First-principles data

| compound | space group | method | result | observed |
|---|---|---|---|---|
| orthorhombic Gd₃Si₂H₄ | Cmmm | r2SCAN | elastic shear modulus 60.9 GPa; Young modulus 147 GPa | - |
| brownmillerite Sr₂CoGaO₅ | Ima2 | r2SCAN | crystal density 5.39 g/cm3; energy relative to competing phases 29 meV atom⁻¹; atomisation energy per atom 5.15 eV atom⁻¹; density of states at the Fermi energy 0.19 per eV per atom | - |
| orthorhombic PbRuO(BO₃) | Pnma | r2SCAN | magnetization M 0.14 μ_B/atom | - |
| trigonal calcium osmium oxide CaOs₂O₆ | P3̄1m | r2SCAN | crystal density 7.35 g/cm3; atomisation energy per atom 5.54 eV atom⁻¹ | - |
| hexagonal indium arsenide InAs | P6₃/mmc | PBE | magnetization M 0.00 μ_B/atom | - |
| monoclinic lithium nickel tungsten oxide Li₄NiWO₆ | C2 | r2SCAN | ΔHf -2.17 eV atom⁻¹ | - |
| triclinic rubidium nickel fluoride RbNiF₄ | P1̄ | PBE | ΔHf -2.01 eV atom⁻¹ | - |
| cubic Ag₃AsO₄ | P4̄3n | HSE06 | calculated bandgap 1.32 eV | band gap = 1.55 eV (powder, diffuse reflectance) |